First-principles data

Q: What does LDA give for niobium arsenide [No. 109] (+1.8% shear strain between [100] and [001]) (remark: without LO-TO splitting)?
A: The ω_max(Γ) is 278 cm^-1.
Experiment gives NbAs (I41md) a highest zone-centre phonon of 268 cm⁻¹ (at room temperature, by Raman spectroscopy, on a single crystal).

Task: estimate the GGA-PBEsol result for YCu₃AgZn₂ [No. 42].
Answer: bulk elastic modulus 113 GPa

Task: estimate the GGA-PBEsol result for TiRhIr2Al8 [P4/mmm] (remark: without LO-TO splitting).
Answer: ω_max(Γ) 417 cm^-1

Task: estimate the LDA result for TiGeSi [C2/m] (remark: doubtful: it includes the strain energy of another functional's geometry).
Answer: formation energy per atom -0.40 eV per atom

Task: estimate the GGA-PBEsol result for ordered TiPdCuIn₀.₅Al₀.₅ [No. 115].
Answer: bulk elastic modulus 155 GPa

Task: estimate the r²SCAN result for ordered BaSe₀.₈Te₀.₂ [No. 71].
Answer: a 4.752 angstrom, b 6.749 angstrom, length of lattice vector c 23.81 angstrom, mass per unit volume 4.916 g cm⁻³ and ⟨dNN⟩ 3.326 angstrom

Task: estimate the GGA-PBEsol result for BeSiAs₂ [No. 33].
Answer: theoretical band gap 0.80 eV

Q: What does GGA-PBEsol give for ordered PbS₀.₈Te₀.₂ [No. 166]?
A: The formation energy per atom is -0.51 eV per atom.

Q: What does vdW-DF2 give for AgAl₄ [No. 166]?
A: The D(E) averaged from about 0.2 eV below to about 0.2 eV above EF is 0.319 states/eV per atom.

Q: What does AM05 give for ordered Mg₀.₇₅Hg₀.₂₅Se₀.₅Te₀.₅ [No. 156]?
A: The theoretical Eg^dir is 0.695 eV.

Task: estimate the LDA result for Na2MnSnCl6 [R3] (on the lattice of Na2MnSnBr6).
Answer: maximum site-projected spin moment 4.300 Bohr magnetons

Task: estimate the GGA-PBEsol result for PtPd2Li [P4/mmm].
Answer: Debye temperature ΘD from the average sound velocity 318.7 K

Q: What does PET-OMat-S (machine-learned potential) give for MgPt [No. 123]?
A: The lowest Γ-point phonon frequency excluding acoustic modes (imaginary reported as negative) is 227.7 cm^-1.

Task: estimate the OFR2 result for ordered Sn₀.₅Ge₁.₅C [No. 156] (-0.8% biaxial strain in the (0001) plane).
Answer: D(E) averaged from about 0.2 eV below to about 0.2 eV above EF 0.131 states/eV per atom, strain energy 1.944 meV/atom and average in-plane normal stress (+ tensile, − compressive) -1.880 GPa

Q: What does r²SCAN give for LiAgAl2Te4 [I-4]?
A: The theoretical Eg^dir is 2.367 eV.

Q: What does rVV10 give for SiBr₂Cl [No. 12] (at 1.5 GPa) (remark: without LO-TO splitting)?
A: The ω_max(Γ) is 568 cm^-1.

Q: What does MS-PBEl give for KTiF₂Br₂ [No. 123]?
A: The D(E) averaged from about 0.4 eV below to about 0.4 eV above EF is 0.352 states/eV per atom, the spin polarisation of the electronic states near the Fermi level is 99.97 % and the maximum site-projected spin moment is 0.920 Bohr magnetons.

Task: estimate the SOGGA result for La2Co4B2SiGe [Amm2].
Answer: formation energy per atom -0.57 eV per atom

Q: What does r²SCAN+D3(BJ)-ATM give for beta-SbO2 [C2/c]?
A: The relative permittivity εr (electronic contribution, averaged over directions) is 4.790 and the mean long-wavelength refractive index is 2.189.
Experimentally, SbO2 (cervantite, Pna21) has a refractive index of 2 (at 589 nm, single value listed).

Q: What does LDA give for IrCu₃Ag₂ [No. 164]?
A: The average volume per atom is 13.3 Å³/atom.

Task: estimate the PET-OMAD-S (machine-learned potential) result for NaGaGeSe₃S [No. 1].
Answer: average volume per atom 26.5 Å³/atom

Task: estimate the GGA-PBEsol result for ordered Mg₀.₂Cd₀.₈Se₀.₂Te₀.₈ [No. 44].
Answer: theoretical band gap 0.83 eV

Q: What does GGA-PBEsol give for Ga₂AlPTe₃ [No. 8]?
A: The lowest Γ-point phonon frequency excluding acoustic modes (imaginary reported as negative) is 30.57 cm^-1.

Q: What does PET-MAD-S 1.6 (machine-learned potential) give for Al3NPAs [Imm2]?
A: The bulk elastic modulus is 101 GPa.